First-principles data

CuC2N3 (space group Cmcm) / HSE06+D3 / atomic volume 14.8 Å^3/atom
KLaSTe (space group R3m) / vdW-DF3-opt2 / formation energy -1.76 eV/atom
Heusler NbCo₂Al (space group Fm-3m), (001) plane strained biaxially by -0.8% / hybrid DFT (HSE06) / net spin moment 0.51 μ_B/atom; vs experimental value: unstrained NbCo2Al (L2_1, Fm-3m): saturation moment per atom 0.338 μB
LiZrPtIn (space group F-43m), (001) plane strained biaxially by +1% / MS2 / theoretical band gap E_g 1.05 eV
Sb2Te5 (space group Fdd2) / PBE0-1/3 / theoretical smallest direct gap 2.414 eV
Ca₃Ag₂Ge (space group P4/mmm) / DFT (PBEsol) / electronic density of states near the Fermi level (within about 0.2 eV) 0.494 states/eV per atom / intraband plasma frequency ω_p (isotropic average) 5.540 eV / basal-plane Drude plasma energy ħω_p 6.113 eV / c-axis unscreened plasma energy 4.164 eV / product of resistivity and electron mean free path, averaged over directions 12.35 10⁻¹⁶ Ω m² / product of resistivity and electron mean free path in the ab plane 9.838 10⁻¹⁶ Ω m²
RhCu₂ (space group P-3m1) / optB88-vdW / formation energy 0.04 eV/atom
Ta₂Ni₂Sn (space group Cmmm), in the Zr₂Ni₂Sn lattice / DFT (PBEsol) (remark: without LO-TO splitting) / ω_max(Γ) 269 cm⁻¹
A15 Nb₃Au / DFT (PBEsol) / electronic density of states near the Fermi level (within about 0.4 eV) 1.154 states/eV per atom
MgZn₃S₄ (space group Pm) / PBEsol+U / theoretical band gap E_g 2.64 eV; vs experimental value: Zn0.75Mg0.25S (alloy, P63mc): band gap 3.95 eV (film, 300 K, optical transmission)
RePt5 (space group Cmmm) / DFT (PBEsol) / atomic volume 14.9 Å^3/atom
Mg₂SiGeO₆ (space group C2/m) / DFT (LDA) / Debye characteristic temperature from elastic data 775.7 K